TaMoB, (001) surface slab, ~8 Å thick, indexed on the ordered crystal's axes by vdW-DF3-opt1 -> E_vac − E_F 4.12 eV
Ta10Ga6C (P-31m) by HISS -> DOS within ~0.4 eV of E_F 0.354 states/eV per atom
MgV2O6 (magnesium metavanadate) (C2/c), (001) face, film thickness 8.1 Å by SevenNet-l3i5 (machine-learned potential) -> specific surface energy 0.69 J/m^2
CsHg2InSe4 (I222), As on the Se site, 1 in every 16 substituted by PBEsol -> energy of substitution 1.73 eV
Hf6TiC7 (R-3m), neutral native C interstitial, 42 atoms/cell by optB88-vdW -> DOS within ~0.4 eV of E_F 0.166 states/eV per atom
InGaN2 (Amm2), neutral N vacancy (site 3 of 5), 32 atoms/cell by PBEsol -> calculated maximum gap around the Fermi energy 1.247 eV, calculated HOMO-LUMO energy gap ΔE_HL 0.000 eV [expt.: In0.5Ga0.5N (alloy, wurtzite, P63mc): band gap = 1.75 eV (film, 295 K, optical absorption)]
GaBiTe2 (R-3m), (10-10) surface, 7.6 Å film by MS2 (remark: doubtful: it includes the strain energy of another functional's geometry) -> specific surface energy 0.40 J/m^2
BaCaO2 (Pnma), (010) face, film thickness 9.2 Å by HSEsol -> IP 2.92 eV
Y4C2Te (P21/m), neutral Y vacancy (14-fold site), 28-atom cell, from the pure elements by MACE-MPA-0 (machine-learned potential) -> formation energy 2.17 eV
beta-diniobium carbide, W on the Nb site, 1 in every 18 substituted by HSE06 (remark: doubtful: it includes the strain energy of another functional's geometry) -> energy of substitution 0.55 eV
Sc3Zn4Si2 (P-62m), (10-10) face, film thickness 22.2 Å by r2SCAN -> E_vac − E_F 3.38 eV
Ag2RhCl6 (R-3), sheet, 1 layer by r2SCAN+D3(BJ) -> ΔH_f -0.66 eV/atom